DFT-PBE run on CNNbV (P3m1, trigonal), +3% equibiaxial strain in (112̄0), other strain components zero finished: computed energy band gap = 0.00 eV
PBE0@PBE run on LiOSY (P3m1, trigonal) finished: computed energy band gap = 4.12 eV
PBE0 run on gamma-CuI (F-43m), -2.25% biaxial strain in the (111) plane, other dimensions held finished: computed energy band gap = 3.01 eV [experiment: unstrained CuI (sphalerite, F-43m): band gap 2.95 eV (298 K, direct)]
PBE0 run on ordered Si₀.₅Ge₀.₅ (Ama2, orthorhombic) finished: computed energy band gap = 1.72 eV [experiment: Si0.5Ge0.5 (alloy, amorphous): optical gap 1.45 eV (film, hydrogenated a-Si,Ge:H, about 50 at.% Ge, glow discharge, Tauc plot)]
HSE03 run on CuPt-ordered Ga2AsSb (R3m) finished: computed energy band gap = 0.00 eV [experiment: GaAs0.5Sb0.5 (alloy, F-43m): band gap 0.81 eV]
HSE06@PBE run on Ca₂O₆SnZr (Amm2, orthorhombic) finished: computed energy band gap = 4.97 eV
GW (G0W0 from LDA) run on cubic perovskite lead(II) titanate, starting symmetry: Pmmm finished: computed energy band gap = 2.81 eV
rev-vdW-DF2 run on ordered Ge₀.₂₅Si₀.₇₅ (Pm, monoclinic) finished: computed energy band gap = 0.51 eV
HSE06@PBE run on orthorhombic zinc monoantimonide (Pbca, orthorhombic), P = 4 GPa finished: computed energy band gap = 0.49 eV [experiment: ZnSb (Pbca) at ambient pressure: band gap 0.5 eV]
SCAN run on Al₂CaO₆Sr (P4/mmm, tetragonal), P = 9 GPa finished: computed energy band gap = 0.00 eV
GW (G0W0 from PBE) run on AlGaIn₂N₄ (Cm, monoclinic) finished: computed energy band gap = 1.35 eV
optB88-vdW run on TiMoN2 (P-6m2), on the lattice of ZrMoN2 finished: computed energy band gap = 0.00 eV
DFT (LDA) run on Ga₂LiPd (Fm3̄m, cubic), P = 10 GPa finished: computed energy band gap = 0.00 eV
rev-vdW-DF2 run on C₂Ge₃ (Imm2, orthorhombic) finished: computed energy band gap = 0.00 eV
DFT-HSE06 run on CuKS₃Th (Cmcm, orthorhombic) finished: computed energy band gap = 3.00 eV [experiment: band gap 2.95 eV (optical measurement)]
PBE0@PBE run on zinc-blende hafnium(IV) carbide (remark: doubtful: the step to a band edge, which was taken from another method's bands, may not hold here) finished: computed energy band gap = 1.67 eV